Calculations on triclinic (NO₂)₈Ir(AsF₆)₇F₆ in P-1, No. 2 with r²SCAN+rVV10 yield an E_form of -1.6 eV atom⁻¹.

Calculations on orthorhombic perovskite CaMnO₃ with r²SCANh yield an E_form of -2.6 eV atom⁻¹. Experiment gives it a formation enthalpy of -1238 kJ/mol (powder).

With RPBE, we obtain for cubic ordered Zr₀.₅Ti₀.₅W₂ in F-43m, No. 216 (remark: +2.54 eV on another face) a RPBE adsorption energy difference E_ads(C) − E_ads(O) of 2.93 eV.

Calculations on tetragonal La₂BiTe in I4₁/amd, No. 141 with r2SCAN meta-GGA yield an E_form of -1.6 eV atom⁻¹.

Calculations on a neutral scandium vacancy in tetragonal Sc₂PdIn in P4/mmm, No. 123 (Sc-rich limit) with r2SCAN meta-GGA yield an E_form of 1.6 eV.

With r²SCAN+U+rVV10, we obtain for CuAs2O6 in C2/m a ρ of 5.83 g cm⁻³ and a ΔE vs. competing phases of -39 meV per atom.

With r2SCAN meta-GGA, we obtain for monoclinic PdP₂ in C2/c, No. 15 a K0 of 121 GPa.

With r2SCAN meta-GGA, we obtain for a neutral oxygen vacancy in rhombohedral MgSi(BO₃)₂ in R-3, No. 148 a total magnetic moment change ΔM upon vacancy formation of 0.00 Bohr magnetons.

With r2SCAN meta-GGA, we obtain for tetragonal Ti₄NbGe₃ in I4/mcm, No. 140 an E_form of -0.7 eV atom⁻¹.

Calculations on defect chalcopyrite MnGa₂Se₄ (gap: HSE06, wavelength: 589, thickness: 500) with an independent-particle absorption spectrum (r²SCAN, shifted to HSE06's gap) yield a calculated optical absorption edge minus bandgap of 0.08 eV, a RI at 589 nm of 2.70 and a birefringence at 589 nm of 0.009.

With DD-RSH-CAM, we obtain for monoclinic Al₄SnO₇ in C2/c, No. 15 a calculated band gap energy Eg from DD-RSH-CAM of 5.31 eV.

With r2SCAN meta-GGA, we obtain for monoclinic Nd₂NiRu in P2₁/m, No. 11 a shear modulus μ of 22 GPa and a Young's modulus of elasticity of 60 GPa.